With PBE, we obtain for rhombohedral Sc2InGaO6 (space group R3, #146) a G_VRH of 71.55 GPa, an E_VRH of 188.0 GPa, a second-order elastic constant C11 of 292.8 GPa, a second-order elastic constant C12 of 141.3 GPa and a second-order elastic constant C13 of 106.4 GPa.
With PBE+D3(BJ), we obtain for zincblende AlAs an average volume per atom of 22.8 Å3/atom. Experimentally, AlAs (F-43m) has a volume of 22.67 Å³/atom (diffraction).
With PET-OMAD-S (machine-learned potential), we obtain for Mg5S3Se2 (space group I-4m2) a softest optical mode frequency at q = 0 (negative if unstable) of 50.97 1/cm.
With HSE06, we obtain for WMoTe4 (space group P-6m2) a calculated electronic band gap of 1.16 eV.